crystal	symmetry	system	functional	remark	result	expt.
YAlF6	Fm-3m	-3% biaxial strain in the (001) plane	HISS	-	calculated energy band gap 10.8 eV	-
Sr2AgMg	Amm2	-	HSEsol	-	electronic DOS in a window of about ±0.2 eV centered on the Fermi energy 0.651 states/eV per atom; avg. Fermi velocity v_F 4.896 10⁵ m/s	-
LiBaSrCuO4	Pmmm	-	HSEsol	-	conduction-band effective mass 1.22 m₀	-
Ti3Zn	I4/mmm	-	PET-OMat-S (machine-learned potential)	-	atomic volume 16 Å3/atom	-
aluminum antimonide (AlSb)	-	-1.2% biaxial strain in the (001) plane	PET-MAD-S 1.6 (machine-learned potential)	without LO-TO splitting	top zone-centre optical mode 309 cm⁻¹	unstrained AlSb (F-43m): highest zone-centre phonon = 319 cm⁻¹ (infrared reststrahlen reflectivity)
TiAu2	I4/mmm	-2.4% biaxial strain in the (100) plane	PBEsol	-	atomic volume 16 Å3/atom	unstrained TiAu2 (I4/mmm): volume = 16.74 Å³/atom (diffraction)
Sc2Al3Ge	R-3m	-	r2SCAN	doubtful	intraband plasma frequency ω_p (E ∥ ab) 3.182 eV	-
PdAlSn	F-43m	-	MS2	-	electronic DOS in a window of about ±0.4 eV centered on the Fermi energy 0.321 states/eV per atom	-
Na2Pd3Se4	Fmmm	-	PBEsol	-	lowest q = 0 optical phonon frequency ν_opt (minus sign if imaginary) 16.88 cm⁻¹	-
Ti6Al2O	Fm-3m	-	LDA	without LO-TO splitting	top zone-centre optical mode 524 cm⁻¹	-
Sc3Co2Zn	P4/mmm	-	PBEsol	doubtful	largest atomic spin magnetic moment 0.295 Bohr magnetons	-
WIrTiAl	F-43m	-	r2SCAN+SOC	-	calculated energy band gap 0.0 eV	-
Sc2SSeH2	P-3m1	-	MACE-MPA-0+D3(BJ) (machine-learned potential)	-	E_form -1.4 eV/atom	-
Ag2Au2Al	C2/m	-	optPBE-vdW	doubtful: it relaxed to a cell whose proportions differ from the given one's by over 8%	electronic DOS in a window of about ±0.4 eV centered on the Fermi energy 0.275 states/eV per atom; energy of mixing ΔE_mix (reference states: Au4Al and Ag4Al, both in space group I4/m) -42.56 meV atom⁻¹	-
Cu3AsS4	P-43m	at 0.5 GPa	SevenNet-0 (machine-learned potential)	-	lowest q = 0 optical phonon frequency ν_opt (minus sign if imaginary) 52.95 cm⁻¹	-
BaCaScTaO6	F-43m	-	r2SCAN+D3(BJ)-ATM	doubtful	harmonic mean of the directional hole effective masses 1.312 m₀	-
BaSnSSe	Pmm2	-	B3LYP	-	calculated energy band gap 1.3 eV	-
IrCuAl4	I422	-	rSCAN	doubtful: it includes the strain energy of another functional's geometry	E_form -0.4 eV/atom	-
BaBiO2I	I4mm	+4.5% shear strain between [100] and [001]	GLLB-SC	-	calculated energy band gap 3.9 eV	-
GeGaAsTe	P3m1	-	r2SCANh	doubtful: the step to a band edge, which was taken from another method's bands, may not hold here	calculated energy band gap 0.4 eV	-
TiVSeTe3	P3m1	-	r2SCAN+rVV10	-	calculated energy band gap 0.0 eV	-
CdSn2Se2Te	P3m1	-	PET-OMAD-S (machine-learned potential)	-	elastic constant C44 18.78 GPa; polycrystalline Poisson's ratio ν (Hill average) 0.406; polycrystalline longitudinal sound velocity 2.905 km s⁻¹; polycrystalline shear wave velocity 1.157 km s⁻¹; Debye characteristic temperature from elastic data 131.0 K	-
calcium zirconate (CaZrO3)	R-3c	-	LDA (VWN)	-	conduction-band effective mass 0.69 m₀	-
VCr	Pm-3m	on the lattice of VMo	mBEEF	-	magnetization M 0.0 μB per atom	-
Na3TeO3F3	R3	at 3 GPa	PBEsol	-	atomic volume 13 Å3/atom	-
K2HfTeO6	Fm-3m	+1.2% uniaxial strain along [001]	PBEsol	-	static dielectric constant ε_0 18	-
TiRhAs	F-43m	-	mBEEF	-	conduction-band effective mass 0.60 m₀	-
RbYTe2	R-3m	-	PBEsol	without LO-TO splitting	top zone-centre optical mode 180 cm⁻¹	-
Pt2CuAl	P4/mmm	-	PBEsol	-	electronic DOS in a window of about ±0.2 eV centered on the Fermi energy 0.188 states/eV per atom; avg. Fermi velocity v_F 5.778 10⁵ m/s; VRH shear modulus G 93.79 GPa; aggregate Young's modulus Y (VRH) 246.7 GPa; elastic constant C11 333.0 GPa; elastic constant C12 156.5 GPa	-
MgRuIrSn	F-43m	-	PBEsol	-	calculated energy band gap 0.0 eV	-
NbNi2Al	P4/mmm	-	WC	-	electronic DOS in a window of about ±0.2 eV centered on the Fermi energy 0.704 states/eV per atom; avg. Fermi velocity v_F 4.186 10⁵ m/s	-
RuCu2Al2	P3m1	-	PBEsol	-	lowest q = 0 optical phonon frequency ν_opt (minus sign if imaginary) 134.8 cm⁻¹	-